DFT results

gaseous SiF3(OH), name: trifluoro(hydroxy)silane by r2SCAN-D4//ωB97X-D3(BJ) (remark: not checked against measurements; the ion is at best metastable) -> EA (adiabatic) -0.49 eV, anion VDE 2.08 eV
Zr-doped SnO2 (P42/mnm, 6.25% of Sn sites substituted, 1.7×10²¹ cm⁻³), neutral dopants arranged periodically, fixed undoped r2SCAN cell, without spin-orbit interaction by HSE06 on r2SCAN geometries (remark: not checked against measurements) -> VBM energy of the doped crystal relative to the pristine VBM, after alignment at the host cores 0.005 eV, band-unfolding weight of the VBM state 100 %, Zr contribution to the valence band maximum 0.0 %, change in CBM energy due to doping, with the host atom cores as reference 0.282 eV, Bloch character retained by the conduction band edge 91 %, percentage contribution of zirconium to the conduction band minimum (CBM) 0.8 %
SiCl4 adsorbed on bare rutile SnO2(110), coverage 0.78 per nm², intact by HSE06-D3//r2SCAN+rVV10 (remark: not checked against measurements; depends on the slab's thickness; at best metastable, as a reacted form is lower in r2SCAN+rVV10) -> adsorption energy E_ads (negative = exothermic) -1.03 eV
Nb3Au2 (space group I4/mmm, no. 139) by DFT (r2SCAN) -> cell parameter a 3.402 angstrom, c 15.285 angstrom; vs lab value: a = 3.38, c = 15.18 Å (diffraction)
cubic yttria, O vacancy, charge +1, spin 1/2, about C1 symmetry, nucleus: Y with 5 O at 2.17 to 2.27 Å, 4.23 Å from the atom with the most spin by PBEsol on HSE06 geometries -> net spin within the atom's Voronoi cell 0.168 electrons
hydroxylated α-Al2O3(0001), with 5.1 terminal OH and 5.1 bridging OH per nm², etch step *Al + *OH + HF(g) → *Al-F + H2O(g) (HF turning OH into H2O), A = 1.37 nm² per surface cell by RPBE//r2SCAN+rVV10 (remark: not checked against measurements) -> intrinsic activation energy (relative to the adsorbed reactant) 0.24 eV, transition-state energy relative to the separated reactants -0.22 eV, E_TS − E_products(ads) 0.62 eV, effective barrier including desorption, defined as the largest rise from any state to a later state 0.28 eV
Mn + Sn system (two neutral atoms in free space), lowest-energy electronic solution found, vs. two non-interacting atoms by scalar-relativistic r2SCAN (remark: not checked against measurements) -> potential energy of interaction with the atoms 2.2 Å apart -1.245 eV, potential energy of interaction with the atoms 2.4 Å apart -1.859 eV
pristine TiN(100), reaction [C5H7O2]* + RuCp2 → C5H5* + [C5H7O2]Ru(C5H5)* (RuCp2 = bis(cyclopentadienyl)ruthenium) at a full inhibitor layer of acetylacetone (enol) (bound by Hacac → C5H7O2* + ½ H2; 3.4 per nm²), lateral cell area 1.78 nm², under 10 Pa of gas by transition-state theory on r2SCAN+rVV10 (remark: not checked against measurements; from a constrained structure, not a true saddle; with estimated vibrations) -> log10 A (s⁻¹), reaction from the adsorbed state, 250 °C 12.8, decadic logarithm of the rate coefficient in s⁻¹ for reaction out of the adsorbed state at 250 °C -44.5
bare TiN(100) versus amorphous Si3N4 with 4.3 NH2 and 4.3 NH per nm², initial uptake of tricarbonyl(2,3-dimethylbutadiene)ruthenium after the inhibitor acetylacetone (enol) (100 Pa; a layer with a one-molecule gap in each cell wherever it stays), precursor at 10 Pa by transition-state theory on rev-vdW-DF2//r2SCAN+rVV10 (no better than guessing on published processes) (remark: this method missed its lab check on sticking probabilities; first steps on ideal surfaces, not a film's selectivity; one patch of a glass that a learned potential made; the limits are for a further step that takes 1 s or no time; the slab has a lower form; this approach missed its lab check on selectivity; uptake on TiN(100) may be too low) -> lower-bound estimate of the decadic logarithm of the uptake-rate ratio of TiN(100) to Si3N4 at 250 °C -5.7, lower-bound estimate of the decadic logarithm of the uptake-rate ratio of TiN(100) to Si3N4 at 350 °C -7.3, upper limit of log10 of the uptake rate on TiN(100) over that on Si3N4 at 250 °C -2.9, upper limit of log10 of the uptake rate on TiN(100) over that on Si3N4 at 350 °C -2.8
BHI2 adsorbed on Mo(321) by optB88-vdW//rev-vdW-DF2 (remark: the same calculation in rev-vdW-DF2 missed its lab check on binding energies; some starts fell apart, so it may be short-lived) -> harmonic Gibbs free energy of adsorption at 10 Pa and 200 °C -0.13 eV, harmonic Gibbs free energy of adsorption at 10 Pa and 300 °C 0.13 eV, harmonic Gibbs free energy of adsorption at 10 Pa and 400 °C 0.38 eV
interstitial Cl in amorphous InGaZnO4 (cooled at 270 K/ps), at a site where it rests at charge -1 as a chloride ion, with Cl bonded to Zn at 2.39 Å, In at 2.53 Å, Ga at 2.57 Å, Fermi level at the conduction band minimum, against ½Cl2 by DD-PBE0 (remark: a learned potential made the glass; not checked against measurements; one site in one model; includes a lasting rearrangement of the glass) -> energy required to form the defect in charge state -1 -1.56 eV
wz-AlN with a cation-site Yb concentration of 33.3%, zero pressure, one Al32Yb16N48 SQS by DFT (PBEsol) (remark: not checked against measurements) -> a-axis lattice constant 3.329 angstrom, lattice parameter c 5.114 angstrom
cerium-doped HfO2 in the polar Pca2_1 phase, Ce on 6.25% of cation sites, epitaxial constraint: polar phase (001), biaxial strain 0%, orientation of lowest energy for this phase, 1 SQS, Hf30Ce2O64 by DFT (LDA) (remark: not checked against measurements) -> minimum pseudocubic lattice parameter 5.006 angstrom, median of the three pseudocubic lattice parameters 5.027 angstrom, largest pseudocubic lattice parameter 5.200 angstrom
CHC on Al3Sc(111) with mixed Al/Sc termination, lateral cell area: 1.16 nm² by rev-vdW-DF2 (remark: not checked against measurements) -> average formation energy per adsorbate with respect to CH4 and H2 gases, 0.9 adsorbates/nm² 2.96 eV
YPtSi (space group Pnma), r2SCAN structure, axes b < a < c by hybrid DFT (HSE06) -> average Fermi velocity 6.82 ×10⁵ m/s
reaction Ru(acac)3(g) + 9 Zn(C2H5)2(g) → Ru(s) + 9 Zn(g) + 45/2 C2H4(g) + 6 CO(g) + 21/2 H2(g), acac: acetylacetonate by r2SCAN+rVV10//rev-vdW-DF2 (remark: this method missed its lab check, putting depositions too far uphill) -> electronic energy change of the reaction, ΔE 35.46 eV, thermodynamic driving force as ΔG of reaction at 200 °C, each gas at 1 bar 7.61 eV, thermodynamic driving force as ΔG of reaction at 300 °C, each gas at 1 bar 2.56 eV, thermodynamic driving force as ΔG of reaction at 400 °C, each gas at 1 bar -2.45 eV